beta-Ge3N4 (space group P63/m) by MACE-MPA-0 (machine-learned potential) -> volume 12.7 Å³/atom
ordered WS0.5Se1.5 (space group P-6m2), P-6m2-ordered, unlike-pair fraction 20% by GFN1-xTB (tight binding) -> calculated band gap 0.74 eV
Ga5InAs6 (space group P3m1) by DFT (r2SCAN) -> mean electron mass 0.04 m_e
InTe, sheet, +1% uniaxial strain in its plane, at right angles to a shortest lattice vector by HSE06@PBE -> electron affinity 3.91 eV
CoMo (space group R-3m) by WC (remark: not the ground state) -> net moment 0.17 μB/atom
GeHfO4 (space group F-43m) by DFT-PBEsol -> lattice constant a 8.450 Å, density 3.470 g/cm³, mean distance to the nearest neighbour 1.769 Å
Mn3Pd9B5 (space group P-62m) by DFT-PBE -> energy of formation -0.12 eV/atom
PdNi3Si4 (space group Pm), +3% biaxial strain in the (001) plane by DFT-PBEsol -> lattice constant a 5.406 Å, lattice constant b 3.451 Å, lattice constant c 5.526 Å, density 6.360 g/cm³, mean distance to the nearest neighbour 2.311 Å, shortest distance from Ni to its first shell of neighbours 2.257 Å
MnPS3 (space group C2/m), (001) in-plane biaxial strain of -0.8% by rev-vdW-DF2 -> net moment 0.00 μB/atom
ordered Cd0.5Hg0.5Te (space group Pmn21) by DFT-PBE -> volume 36.6 Å³/atom
cubic perovskite BaTiO3 by r2SCAN+rVV10 -> volume 12.6 Å³/atom; vs measured: volume 12.87 Å³/atom (diffraction)
MnP-type FeP (space group Pnma), -1% biaxial strain in the (010) plane by DFT-PBE -> longest distance from P to its first shell of neighbours 2.597 Å, strain normal to the (010) plane 0.937 %
In3AlN4 (space group R3m), +1.6% biaxial strain in the (0001) plane by DFT-PBE -> strain normal to the (0001) plane -0.871 %
InGaAl2P4 (space group Cm), -3% biaxial strain in the (001) plane by DFT-PBEsol -> volume 20.8 Å³/atom
KLaHf2O6 (space group P4/mmm) by PBEsol+D3(BJ)-ATM (remark: without LO-TO splitting) -> top optical phonon 792 cm-1
α-Sn (space group Fd-3m) by AM05 -> volume 35.2 Å³/atom; vs measured: volume 34.19 Å³/atom (diffraction)
BaZrGe2 (space group Pmn21), +2% uniaxial strain along [010], other dimensions held by DFT-PBEsol -> calculated band gap 0.00 eV
La2OSe2 (space group Pnma) by hybrid DFT (HSE06) -> calculated band gap 2.53 eV
Ti3VO8 (space group P-4m2) by PET-OMat-S (machine-learned potential) -> shear modulus (Hill average) 28.25 GPa, Young's modulus (Hill average) 80.39 GPa, elastic constant C11 233.6 GPa, elastic constant C12 222.9 GPa, elastic constant C13 131.4 GPa, elastic constant C33 187.4 GPa
LiFeN (space group P63mc), +0.75% uniaxial strain along [0001] by vdW-DF-C09 -> volume 10.5 Å³/atom
Cs2Te (space group P63/mmc) by GW (G0W0 from PBE) -> calculated smallest direct gap 3.172 eV; vs measured: Cs2Te (Pnma): band gap 3.3 eV
Gd4S3Br6 (space group C2/c) by PBE+U -> lattice constant a 29.81 Å, lattice constant b 6.754 Å, lattice constant c 7.073 Å, β of the conventional cell 94.60 °
ZrTiSiGe (space group Pmm2), +3% [100] uniaxial strain by DFT (r2SCAN) -> density of states within about 0.2 eV of the Fermi level 0.455 states/eV per atom, mean Fermi velocity 3.931 10⁵ m/s
ordered Sc0.5In0.5N (space group P3m1), (0001) in-plane biaxial strain of -1% by DFT-PBE -> energy relative to the unstrained cell 2.115 meV/atom, mean in-plane stress, positive in tension -2.242 GPa